First-principles data

Calculations on Na2LiZnBr5 [Cmc21] with r²SCAN+rVV10 yield a cell volume per atom of 25 Å3/atom.
Calculations on C8H12CaN2O8 [P21/c, monoclinic] with r²SCAN+rVV10 yield a cell volume per atom of 9 Å3/atom.
With r²SCAN+rVV10, we obtain for the copper niobium sulfide Cu2Nb3S6 [P3m1, trigonal] a cell volume per atom of 17 Å3/atom.
With r²SCAN+rVV10, we obtain for the rubidium magnesium thorium selenide Rb2MgThSe4 [P2/m, monoclinic] a cell volume per atom of 30 Å3/atom.
Calculations on intermetallic MgPd4Al3 [P4/mmm, tetragonal] with r2SCAN yield a cell volume per atom of 15 Å3/atom.
With r2SCAN, we obtain for Mg2HfNbN4 [P2/m] a cell volume per atom of 11 Å3/atom.
Calculations on the silver cadmium aluminum fluoride AgCdAlF6 [P-31c, trigonal] with r2SCAN yield a cell volume per atom of 14 Å3/atom.
With r2SCAN, we obtain for Ca2ZnAl2 [Immm] a cell volume per atom of 24 Å3/atom.
Calculations on Mg2Al2Te5 [P-3m1] with r²SCAN+rVV10 yield a cell volume per atom of 30 Å3/atom.
With r²SCAN+rVV10, we obtain for the francium aluminum chloride FrAlCl4 [Pnma, orthorhombic] a cell volume per atom of 32 Å3/atom.
With r²SCAN+rVV10, we obtain for the francium silver indium iodide Fr2AgInI6 [Fm-3m, cubic] a cell volume per atom of 41 Å3/atom.
Calculations on the barium yttrium gold silicide BaYAuSi3 [Fmmm, orthorhombic] with r2SCAN yield a cell volume per atom of 23 Å3/atom.
Calculations on SrZn3Ga2 [C2/m] with r2SCAN yield a cell volume per atom of 20 Å3/atom.
Calculations on the magnesium palladium telluride Mg3Pd12Te [P4/mmm, tetragonal] with r2SCAN yield a cell volume per atom of 16 Å3/atom.
With r²SCAN+rVV10, we obtain for Cs4CuSb2Cl12 [C2/m] a cell volume per atom of 30 Å3/atom.
Calculations on the potassium calcium vanadium fluoride K2CaVF6 [Fm-3m, cubic] with r²SCAN+U yield a cell volume per atom of 16 Å3/atom.
Calculations on Pd3Pt2In4 [C2/m] with r2SCAN yield a cell volume per atom of 17 Å3/atom.
Calculations on the chromium tantalum sulfide CrTa4S8 [P63/mmc, hexagonal] with r2SCAN yield a cell volume per atom of 18 Å3/atom.
Calculations on BaIrAl3 [Pm-3m] with r2SCAN yield a cell volume per atom of 23 Å3/atom.
Calculations on the sodium actinium indium telluride NaAc2InTe4 [P2/m, monoclinic] with r²SCAN+rVV10 yield a cell volume per atom of 38 Å3/atom.
With r²SCAN+rVV10, we obtain for the sodium thallium neptunium sulfide NaTl3Np3S8 [R-3m, rhombohedral] a cell volume per atom of 27 Å3/atom.
Calculations on intermetallic CaAuAl [P21/m, monoclinic] with r2SCAN yield a cell volume per atom of 21 Å3/atom.
Calculations on intermetallic FePd6Au5 [Cmmm, orthorhombic] with r2SCAN yield a cell volume per atom of 16 Å3/atom.
Calculations on the sodium strontium vanadium fluoride NaSrVF6 [P312, trigonal] with r²SCAN+U yield a cell volume per atom of 15 Å3/atom.
Calculations on intermetallic Y3Ir2Sn3 [Cmcm, orthorhombic] with r2SCAN yield a cell volume per atom of 23 Å3/atom.
With r²SCAN+rVV10, we obtain for the strontium yttrium scandium telluride SrYScTe4 [P2/m, monoclinic] a cell volume per atom of 34 Å3/atom.
With r²SCAN+U+rVV10, we obtain for CoU2F10·8H2O [P21/c, monoclinic] a cell volume per atom of 9 Å3/atom. In the lab, it shows a volume of 9.38 Å³/atom (294 K, diffraction).
With r2SCAN, we obtain for the platinum germanide Pt2Ge3 [R-3c, rhombohedral] a cell volume per atom of 19 Å3/atom.
Calculations on intermetallic CaNi3ZnAl [P2/m, monoclinic] with r2SCAN yield a cell volume per atom of 15 Å3/atom.
With r2SCAN, we obtain for intermetallic Ba4AgAu3 [Pmm2, orthorhombic] a cell volume per atom of 34 Å3/atom.
Calculations on the scandium selenide Sc2Se [P-3m1, trigonal] with r2SCAN yield a cell volume per atom of 23 Å3/atom.
Calculations on intermetallic Rh2CuAl [Fm-3m, cubic] with r2SCAN yield a cell volume per atom of 13 Å3/atom.